Computed values

Within DFT (r2SCAN), Cd3IrAu2 (P4/mmm) is found to have a ρλ figure of merit for c-axis transport of 11.97 10⁻¹⁶ Ω m².

Within DFT-PBEsol, ZrGeO4 (I41/a) (+1.6% biaxial strain in the (100) plane, other dimensions held) is found to have a lowest zone-center optical phonon frequency (negative if imaginary) of 156.6 cm⁻¹.

Within PBEsol+SOC, eta-trimanganese dinitride (ε_biax = +3% in the (001) plane) is found to have an average DOS within approximately ±0.4 eV of the Fermi level of 0.458 states/eV per atom, a largest on-site spin moment of 3.354 Bohr magnetons and a magnitude of the largest atomic orbital magnetic moment of 0.010 Bohr magnetons. In experiments on unstrained Mn3N2 (I4/mmm), the ordered moment is 3.4 μB (for Mn, 11 K, neutron powder diffraction).

PdNiIn2 (Fm-3m) was studied in BEEF-vdW, where its single-crystal elastic constant C44 equals 44.88 GPa, its Poisson's ratio (Voigt–Reuss–Hill average) equals 0.374, its polycrystalline longitudinal sound velocity equals 3.856 km s⁻¹, its S-wave velocity of the polycrystalline material equals 1.732 km s⁻¹ and its Debye temperature from elastic constants equals 224.6 K.

Within DFT (r2SCAN), La3O4Br (P4/mmm) (remark: doubtful) is found to have a hole eff. mass (directional harmonic avg.) of 1.927 m_0.

Within OFR2, Pd3WS3Se2 (Cm) (remark: doubtful: the average over energy may be far from the value at the Fermi level itself, and can even change the other way) is found to have an average DOS within approximately ±0.2 eV of the Fermi level of 0.439 states/eV per atom.

GePb2C2Sn (I-4m2) was studied in hybrid DFT (HSE06), where its V/N equals 22 Å³/atom.

Within DFT (LDA), TiNi2 (Fd-3m) (uniaxial strain ∥ [001]: +0.8%) is found to have a V/N of 12 Å³/atom.

Mg2RuGa3 (R-3m) (-2% biaxial strain in the (0001) plane) was studied in DFT (r2SCAN), where its average DOS within approximately ±0.2 eV of the Fermi level equals 0.348 states/eV per atom, its strain energy per atom equals 8.079 meV atom⁻¹ and its avg. in-plane stress (+ = tension) equals -4.130 GPa.

BaAg2F8 (I422) was studied in hybrid DFT (HSE06), where its theoretical energy gap equals 3.8 eV.

Ti3Co (Immm) (applied [100]–[001] shear of +3%) was studied in MEAM (force field) (remark: doubtful: it relaxed to a cell whose proportions differ from the given one's by over 8%), where its lowest zone-center optical phonon frequency (negative if imaginary) equals 122.1 cm⁻¹.

Within DFT-PBEsol, LiAg2Sc3O6 (C2/m) is found to have a lowest zone-center optical phonon frequency (negative if imaginary) of 68.63 cm⁻¹, a ⟨ε∞⟩ of 5.062 and a n∞ (orientational average) of 2.250.

Within PET-OMAD-S (machine-learned potential), TiSiC2 (P3m1) (remark: without LO-TO splitting) is found to have a highest Γ-point phonon frequency of 727 cm⁻¹.

Li4OI2 (I4/mmm) was studied in DFT-PBEsol, where its B0 equals 24 GPa.

Within DFT (LDA), BaAl2Ga2 (I4/mmm) (with the lattice vectors of BaAl2Sn2) is found to have an average DOS within approximately ±0.2 eV of the Fermi level of 0.453 states/eV per atom.

silicon(IV) oxide (P-3m1) was studied in r²SCAN+D3(BJ), where its crystal density equals 3.560 g/cc, its mean distance to the closest neighbouring atom equals 1.785 Å, its a equals 2.668 Å and its mean distance between the oxygen site and the 3 closest atoms equals 1.785 Å. Experimentally, SiO2 (hexagonal quartz-like) has a density of 2.65 g/cm³.